Formula, Symmetry, Case, lab value, Method, Remark, Formation energy [eV/atom]
Zr2Ir3Pt3B2, P4mm, -, -, DFT (r2SCAN), -, -0.69
NbMo3, "P2/m, No. 10", -, -, MACE-MPA-0 (machine-learned potential), -, -0.07
MgZr2O5, Cmcm, -, -, SevenNet-0 (machine-learned potential), -, -3.19
IrPtGeSi, "Pm, No. 6", -, -, PET-OMAD-S (machine-learned potential), -, -0.61
Sr2PtSeO6, "I4/m, No. 87", -, -, MACE-MPA-0 (machine-learned potential), -, -1.64
Ti2SiGe, "Pmma, No. 51", -, -, PET-MAD-S 1.6 (machine-learned potential), doubtful: it relaxed to a cell whose proportions differ from the given one's by over 8%, -0.42
cubic calcium zirconate, -, "input structure: Cmmm, No. 65", "CaZrO3 (Pnma): formation enthalpy = -1776 kJ/mol (powder, 298.15 K, hydrofluoric acid solution calorimetry)", DFT (r2SCAN), doubtful: it includes the strain energy of another functional's geometry, -3.45
Zr2SnGeO8, "Cmm2, No. 35", -, -, MACE-MPA-0 (machine-learned potential), -, -2.57
Cs2Ag2TiSe4, "P42/mcm, No. 132", -, -, DFT-LDA, -, -0.96
InVO2S2, "Cmmm, No. 65", -, -, DFT (PBE), -, -1.12
SbBN2, "P-6m2, No. 187", -, -, rev-vdW-DF2, -, 1.36
mercuric sulfate, "F-43m, No. 216", -, "HgSO4 (Pmn21): formation enthalpy = -707.4 kJ/mol (powder, standard thermochemical table)", DFT (PBE), -, -0.83